GaIn$_4$P$_3$Sb$_2$ [R3m, no. 160] (biaxial ε$_∥$ = -0.8%, (11$\bar{2}$0) plane) was studied in r2SCAN, where its strain-induced change in total energy equals 1.081 meV/atom and its direction-averaged in-plane stress σ$_{ip}$ (positive for tension) equals -0.845 GPa.

Measurements on unstrained GaS (P63/mmc) find a volume of 21.57 Å³/atom (diffraction). β-gallium monosulfide (ε_[11$\bar{2}$0] = +2%, uniaxial) was studied in r2SCAN+D3(BJ), where its mean atomic volume equals 21.7 Å³ per atom.

Within optB86b-vdW, CoTaGe [P6$_3$mc, no. 186] is found to have a mean atomic volume of 14.5 Å³ per atom.

In experiments on Pt2Nb (Immm), the volume is 15.60 Å³/atom (diffraction). Within PET-MAD-S 1.6 (machine-learned potential), Pt$_2$Nb [Immm, no. 71] is found to have a mean atomic volume of 15.9 Å³ per atom.

Within PBEsol, AlCoNiTi [F$\bar{4}$3m, no. 216] is found to have a mean atomic volume of 12.2 Å³ per atom.

Within mBEEF, RuTaN [P4/nmm, no. 129] is found to have a mean atomic volume of 11.7 Å³ per atom.

GaAgSc [P$\bar{6}$m2, no. 187] was studied in HSE06, where its elastic stiffness constant C$_{13}$ equals 47.41 GPa, its elastic stiffness constant C$_{33}$ equals 121.8 GPa, its elastic stiffness constant C$_{44}$ equals 45.94 GPa, its Poisson's ratio (Hill) equals 0.254, its longitudinal sound velocity v$_l$ (polycrystalline) equals 4.913 km/s and its polycrystalline transverse sound velocity equals 2.820 km/s.

CoYSi [P4/nmm, no. 129] was studied in r2SCAN, where its ρ$_{calc}$ equals 5.617 g/cc, its avg. NN distance r$_{NN}$ equals 2.513 Å, its unit cell dimension a equals 3.899 Å, its c equals 6.843 Å and its average distance from the Co site to its 4 nearest neighbors equals 2.313 Å.

Within PBEsol, Na2AgCuSe2 [P-6m2] is found to have an elastic stiffness constant C$_{44}$ of 12.01 GPa, a Poisson's ratio (Hill) of 0.313, a longitudinal sound velocity v$_l$ (polycrystalline) of 3.523 km/s, a polycrystalline transverse sound velocity of 1.837 km/s and a Debye temperature from elastic wave velocities of 221.4 K.

Sn$_2$LaBaGe$_2$ [P$\bar{3}$m1, no. 164] was studied in r2SCAN+D3(BJ) (remark: doubtful: it includes the strain energy of another functional's geometry), where its heat of formation equals -0.65 eV atom⁻¹.

Within PBEsol, LaAgMgCd4 [P4/mmm] is found to have a heat of formation of -0.14 eV atom⁻¹.

Within r2SCAN, lanthanum ditelluride [C2/m, no. 12] (uniaxially strained by +1.5% along [100], zero transverse strain) is found to have a wavenumber of the lowest-lying optical phonon at the Brillouin zone centre (negative if imaginary) of 42.29 cm-1.

Pb$_3$Rh$_5$ [Cmmm, no. 65] was studied in PBEsol (remark: without LO-TO splitting), where its top zone-centre optical mode equals 204 cm-1.

RuMoVTa [P4mm, no. 99] (biaxial ε$_∥$ = +1%, (100) plane) was studied in PBEsol (remark: without LO-TO splitting), where its top zone-centre optical mode equals 298 cm-1.

Within PBEsol, InZn$_2$NO$_2$ [Cmc2$_1$, no. 36] (remark: doubtful: the gap is so narrow that the bands may be inverted) is found to have an average electron effective mass of 0.05 m_e.

Sc4HfTiIn6 [I4/mmm] was studied in HISS, where its near-E$_F$ spin polarization equals 25.03 % and its highest spin magnetic moment among all atomic sites equals 0.591 μ_B.